Simulation summary

Compound	Symmetry	System	lab value	Functional	Remark	Theoretical band gap [eV]
BTe	Fmm2, no. 42	lattice parameters set to BSe values	-	LDA	-	0.00
In5P4As	Imm2, no. 44	-	-	rMGGAC	doubtful: the run may have ended in a false, metastable or unconverged electronic or spin state	1.63
LaAuAs	P3m1, no. 156	-	-	HISS+SOC	-	0.00
Ge5C	Imm2, no. 44	-	-	HSE06	-	0.00
InB3N4	P-4m2, no. 115	-	-	LDA+SOC	-	1.53
MgTi5	P-6m2	at 5 GPa	-	PBEsol	-	0.00
KAg2PS4	I-42m, no. 121	-	optical gap 2.92 eV (at an unstated temperature, from a Tauc plot)	LDA	-	1.05
magnesium sulfide (MgS)	P42/mnm, no. 136	at 6 GPa	-	DD-r²SCANH	-	4.63
Al3GaN2As2	Cmm2, no. 35	-	-	HSE06	-	0.00
Al4N3P	P-43m, no. 215	-	-	r2SCAN	doubtful: the gap is so narrow that the bands may be crossed or inverted	0.12
Ti6InGa	P-6m2, no. 187	-	-	HISS	-	0.00
icosahedral boron arsenide (B6As)	-	-	band gap 3.47 eV (0 K, photoluminescence at 8-294 K)	LDA	-	2.69
Ba2Ca2AgAu3Bi4	Cm, no. 8	-	-	HSE06	-	0.00
GePSe	P-1, no. 2	-	-	HSE06+D3(BJ)	-	1.02
KY2NbO6	R3	-	-	HSE06	-	5.28
CsNaHgS2	I-4m2	-	-	PBEsol0	-	2.44
MgInGaO4	R3m	-	-	r2SCAN	-	2.73
InCl2Br	C2/m, no. 12	-	-	HSE06+D3	-	4.35
half-Heusler TiIrSb	F-43m, no. 216	uniaxial strain ∥ [110]: +2.4%	unstrained TiIrSb (F-43m): optical gap 2.4 eV (diffuse reflectance)	DD-RSH-CAM	-	1.47
Ga5P2Sb3	R3m, no. 160	-	GaP0.40Sb0.60 (alloy, zinc blende, F-43m): band gap 1.04 eV (film, 300 K, spectroscopic ellipsometry)	r2SCAN	-	0.00
AuCuHgSnS4	I-4, no. 82	-	-	HISS+SOC	-	0.86
RaSr2Se3	P-3m1, no. 164	-	-	M05-2X	-	5.18
In4AlAsSb4	R3m, no. 160	-	-	SOGGA	-	0.00
BCT-zinc oxide	-	-	ZnO (P63mc): band gap 3.3 eV (298 K)	rev-vdW-DF2	-	0.74
Sc2Si4O11	P-1	-	-	evGW0@r²SCAN	-	7.76
Cs2SiCl5Br	I4mm, no. 107	-	-	PBE0	-	4.86
Sc2InAl2N5	C2/m	+2% biaxial strain in the (001) plane, other dimensions held	-	HISS	-	3.58
CaNi3ZnAl	P2/m, no. 10	uniaxial strain ∥ [100]: -1.5%	-	HSE06	-	0.00
cesium lead bromide (CsPbBr3)	Cmcm, no. 63	biaxial ε_∥ = +2.4%, (010) plane	-	AM05	-	2.58
CsKNb2O6	R3m, no. 160	-	-	M11-L	-	3.18
KRb3Pd2H4	Amm2, no. 38	-	-	HSE06	-	1.57
B3PAsSb	P3m1	-	-	HSE06	-	1.09